First-principles data

We ran TASK on orthorhombic HfSi<sub>2</sub>GeO<sub>8</sub> (space group No. 71) and found that its calculated band gap is 4.30 eV.

We ran HSE on MoZr2N (space group C2/m) and found that its calculated band gap is 0.00 eV.

We ran GGA-PBEsol on Ga3AlP2Sb2 (space group R3m) (-2.4% uniaxial strain along [11-20]) and found that its calculated band gap is 0.00 eV.

When trigonal InAlBP<sub>3</sub> (space group No. 156) is calculated with HSE, the calculated band gap is 0.89 eV.

When GaAlNAs (space group P2221) (-1% biaxial strain in the (010) plane) is calculated with AM05, the calculated band gap is 0.00 eV.

We ran HSE on CsSrCO3F (space group P-6m2) (+1.5% biaxial strain in the (11-20) plane) and found that its calculated band gap is 5.98 eV.

When RbSrH2F (space group P4/mmm) is calculated with r²SCAN, the calculated band gap is 3.14 eV.

When rhombohedral NaBiHf<sub>2</sub>O<sub>6</sub> (space group No. 146) is calculated with r²SCANh, the calculated band gap is 4.39 eV.

When tetragonal CaZn<sub>2</sub>AlSi (space group No. 119) is calculated with DFT-LDA, the calculated band gap is 0.00 eV.

We ran HSE on SnGeSSe (space group R3m) (+1.5% biaxial strain in the (0001) plane) and found that its calculated band gap is 0.58 eV.

When tetragonal BeCuAgGeTe<sub>4</sub> (space group No. 82) is calculated with GGA-PBEsol, the calculated band gap is 0.00 eV.

We ran r²SCAN+rVV10 on triclinic Ge<sub>4</sub>S<sub>5</sub>O<sub>3</sub> (space group No. 1) and found that its calculated band gap is 2.50 eV.

When tetragonal BaPt<sub>2</sub>As (space group No. 122) (-2% uniaxial strain parallel to [110]) is calculated with HSE, the calculated band gap is 0.00 eV.

We ran r²SCAN+SOC on orthorhombic YAu (space group No. 63) (in the YPd lattice) and found that its calculated band gap is 0.00 eV.

We ran r²SCANh on trigonal In<sub>2</sub>Al<sub>2</sub>PSb<sub>3</sub> (space group No. 156) and found that its calculated band gap is 0.43 eV.

We ran HLE17 on tetragonal GeO (space group No. 87) and found that its calculated band gap is 2.52 eV.

We ran r²SCAN on monoclinic HgGa<sub>2</sub>S<sub>2</sub>Se<sub>2</sub> (space group No. 5) ([100], [010] shear strain component = +1.5%) and found that its calculated band gap is 1.63 eV.

We ran GW (G0W0 from HSE06) on triclinic Hf<sub>2</sub>Se<sub>4</sub>I<sub>3</sub>Br (space group No. 1) and found that its calculated band gap is 2.59 eV.

When YKFr2I6 (space group Fm-3m, #225) (in the unit cell of Fr2KYBr6) is calculated with MS1, the calculated band gap is 3.71 eV.

When rhombohedral LaGaO<sub>3</sub> is calculated with DD-RSH-CAM, the calculated band gap is 6.52 eV. In the lab, LaGaO3 (Pnma) shows a band gap of 4.4 eV.

We ran PBEsol+D3(BJ) on tetragonal MgCdS<sub>2</sub> (space group No. 115) and found that its calculated band gap is 2.23 eV.

When rhombohedral Sr<sub>2</sub>RuGa (space group No. 160) ((0001) biaxial strain, ε = -0.75%) is calculated with M06-SX, the calculated band gap is 0.00 eV.

When MgSnO3 (space group P21/m) (-1.5% biaxial strain in the (001) plane) is calculated with HSE06+D3(BJ), the calculated band gap is 3.30 eV. When MgSnO3 (phase not stated) is measured, the optical gap is 3.38 eV (film, direct allowed, spray-deposited from 1:1 Mg:Sn solution, annealed at 500 C, Tauc plot).

When tetragonal SrAuZn<sub>2</sub>Ge (space group No. 107) (in the CaAuZn<sub>2</sub>Ge lattice) is calculated with OFR2, the calculated band gap is 0.00 eV.

We ran r²SCAN+rVV10 on hexagonal BaNiGa (space group No. 187) and found that its calculated band gap is 0.00 eV.

When 4H-SnS<sub>2</sub> (space group No. 186) is calculated with rev-vdW-DF2, the calculated band gap is 1.01 eV. As measured, SnS2 (P63mc) has a band gap of 2.22 eV (4-layer polytype, optical absorption).

When LaCuAlSi2 (space group I-4m2) is calculated with HSE, the calculated band gap is 0.00 eV.

When alpha-HgS is calculated with GW (G0W0 from r²SCAN), the calculated band gap is 2.13 eV. As measured, HgS (P3221) has a band gap of 2.1 eV (red HgS).

When tetragonal Sc<sub>3</sub>RuAl<sub>2</sub> (space group No. 123) is calculated with r²SCAN+D3(BJ)-ATM, the calculated band gap is 0.00 eV.

We ran HISS on tetragonal Li<sub>2</sub>GaF<sub>5</sub> (space group No. 123) and found that its calculated band gap is 8.54 eV.

We ran WC on 3C-SiC (+4.5% biaxial (111) strain at constant perpendicular cell length) and found that its calculated band gap is 1.08 eV. In the lab, unstrained SiC (3C, zincblende, F-43m) shows a band gap of 2.4 eV (298 K).

When hexagonal LuCuO<sub>2</sub> (space group No. 194) (-1.5% biaxial (10-10) strain at constant perpendicular cell length) is calculated with HSE, the calculated band gap is 3.94 eV.